Calculated properties

Crystal	Symmetry	Case	Theory	Calculated band gap [eV]	lab value
ordered Ga0.75Al0.25As	Amm2	-	rVV10	0.51	Ga0.75Al0.25As (alloy, F-43m): band gap = 1.81 eV (film, 300 K, direct, reflectivity)
AgNCO	P21/m	(001)-plane biaxial strain: +2%, cell clamped out of plane	HSE06+D3	4.46	-
SnGe2O6	Ima2	using the SnSi2O6 cell parameters	PBEsol	2.46	-
ordered GaAs0.5Sb0.5	P3m1	under 2 GPa	HSE06	0.26	GaAs0.5Sb0.5 (alloy, F-43m) at ambient pressure: band gap = 0.81 eV
Mg2Zn5STe6	R3m	using the Cd2Zn5STe6 cell parameters	PBEsol	0.72	-
rhombohedral β-CuCNS	-	-	HSEsol	3.36	band gap = 3.6 eV (beta, hexagonal (rhombohedral), powder, UV-visible absorption)
Cu2HgSiSe4	I-42m	-	r2SCAN50	3.37	-
CaBi2HfO6	R3	(0001) plane strained biaxially by -3.6%	HSE06	4.25	-
BeZn2STe2	Imm2	-	DD-PBE0	2.13	-
Dy2CuAu	Fm-3m	+3% shear strain between [110] and [001]	HSE06	0.00	-
RbCl2F	P4/mmm	+1% uniaxial strain along [100]	B3LYP	4.18	-
InAlBP3	Cm	+2.4% [010] uniaxial strain	PBEsol	0.46	-
ScNbO4	Pnc2	-	HISS	5.82	ScNbO4 (monoclinic wolframite-type, P2/c): band gap = 4.8 eV (powder, UV-vis diffuse reflectance)
NbNiGe	P63mc	-	WC	0.00	-
K2SnHfSe4	P2/m	+3.38% shear deformation between [100] and [010]	HISS+SOC	0.73	-
Hf2ZrTi3N6	C2/m	-	SCAN+rVV10	0.00	-